Calculated properties

Compound & Method & Calculated VBM–CBM gap [eV] & expt. \\
\hline
wolframite-type MgMoO$_4$ & r2SCAN+D4 & 2.91 & MgMoO4 (C2/m): band gap = 4.97 eV (single crystal, optical absorption edge) \\